MgIn2SiN4 in I-42m was studied in hybrid DFT (HSE06), where its theoretical energy band gap equals 2.5 eV.
Within r²SCAN-L, CaMg5Se6 in C2/m (biaxial ε∥ = +0.8%, (100) plane) is found to have a V/N of 21 A^3/atom.
Within DFT (r2SCAN), Ni3Pb4 in C2/m (lattice parameters set to Ni3Sn4 values) is found to have an electronic DOS in a window of about ±0.2 eV centered on the Fermi energy of 0.451 states/eV per atom.
Fe2CoMn3 in P2/m (pressurized to 8 GPa) was studied in HSE12s, where its theoretical energy band gap equals 0.0 eV.
Ca2Ti2SnO8 in C2/m (uniaxial strain ε = +3% along [001]) was studied in rigid-ion Morse (force field), where its V/N equals 13 A^3/atom.
Within HSE06+D3, CTe2 in Pnma is found to have a theoretical energy band gap of 1.6 eV.
Within hybrid DFT (HSE06), Mg2Cd3S4Se in I-4m2 is found to have a theoretical minimum direct band gap of 2.774 eV.
Mo3CAs in Cmcm (biaxial ε∥ = +0.5%, (001) plane) was studied in DFT (PBEsol), where its electronic DOS in a window of about ±0.2 eV centered on the Fermi energy equals 0.729 states/eV per atom, its strain energy Es equals 0.812 meV atom⁻¹ and its mean in-plane normal stress in the tension-positive convention equals 1.854 GPa.
Bi2Se3 (dibismuth triselenide) in P31c (biaxial ε∥ = -1%, (10-10) plane) was studied in DFT (r2SCAN), where its V/N equals 30 A^3/atom. In experiments on unstrained Bi2Se3 (R-3m), the volume is 28.38 Å³/atom (diffraction).
La3RuPb in Pm-3m was studied in vdW-DF-cx, where its theoretical energy band gap equals 0.0 eV.
Within hybrid DFT (HSE06), Cd3Hg2Se5 in Imm2 is found to have a theoretical minimum direct band gap of 0.740 eV.
Within DFT (r2SCAN), Ta2V in I4/mmm is found to have a V/N of 17 A^3/atom.
Within SCAN+rVV10, MgCd3S3Se in Fmm2 (remark: doubtful: it includes the strain energy of another functional's geometry) is found to have a relative energy vs. Pmmm ordering of -2.758 meV atom⁻¹.
Ir3AgCu4 in Pmm2 was studied in hybrid DFT (HSE06), where its electronic DOS in a window of about ±0.2 eV centered on the Fermi energy equals 0.458 states/eV per atom.
GaIn2B2P4N in Imm2 was studied in DFT (r2SCAN), where its electronic DOS in a window of about ±0.2 eV centered on the Fermi energy equals 0.047 states/eV per atom.
SrHOI in P63mc was studied in SevenNet-0 (machine-learned potential), where its Hill shear modulus equals 13.11 GPa, its VRH Young's modulus equals 34.52 GPa, its C11 equals 56.67 GPa, its C12 equals 24.57 GPa, its C13 equals 15.88 GPa and its C33 equals 56.44 GPa.
Sr2SiTeSe3 in P21/m was studied in DFT (PBEsol), where its formation energy from the elements equals -1.3 eV per atom.
IrAlO4 in P-421m was studied in TM, where its electronic DOS in a window of about ±0.4 eV centered on the Fermi energy equals 0.356 states/eV per atom.
Within RPA@r²SCAN, BAl3N3Sb in P3m1 is found to have a formation energy from the elements of -0.7 eV per atom.
Al4NPAs2 in P3m1 (at 2 GPa) was studied in GFN1-xTB (tight binding), where its V/N equals 19 A^3/atom.
K2NiF4-type dicalcium germanate was studied in DFT (LDA), where its theoretical minimum direct band gap equals 3.781 eV.
Within PET-MAD-S 1.6 (machine-learned potential), Cu2HgGeTe4 in Ama2 is found to have a compression modulus of 47 GPa.
K2GeI4 in I4/mmm was studied in DFT (r2SCAN), where its formation energy from the elements equals -1.2 eV per atom.
Ca3Ag2Sn2P4 in P-3m1 was studied in r²SCAN+rVV10, where its V/N equals 23 A^3/atom.